First-principles data

According to PBE+D3(BJ), PtTe (Fm-3m, no. 225) has a density of states within about 0.2 eV of the Fermi level of 0.519 states/eV per atom, a mean Fermi velocity of 11.37 10⁵ m/s and an energy relative to the R-3m structure of 115.1 meV/atom. According to WC, SrZrNi2Ga2 (Imm2, no. 44) (0.5 GPa) has a density of states within about 0.2 eV of the Fermi level of 0.739 states/eV per atom. According to PBE, BaCoSO (Cmcm, no. 63) (biaxially strained by +2% in the (100) plane) has a density of states within about 0.2 eV of the Fermi level of 0.520 states/eV per atom, a spin polarisation near the Fermi level of -96.00 %, a largest spin moment on one atom of 2.221 μB, an energy relative to the unstrained cell of 5.864 meV/atom and a mean in-plane stress, positive in tension of 2.432 GPa. In the lab, unstrained BaCoSO (orthorhombic, BaZnSO type, Cmcm) shows an ordered moment of 3.017 μB (single crystal, for Co, 100 K, neutron Laue diffraction refinement). According to LDA, CsLaTi2S6 (P-6m2, no. 187) has a density of states within about 0.2 eV of the Fermi level of 0.289 states/eV per atom.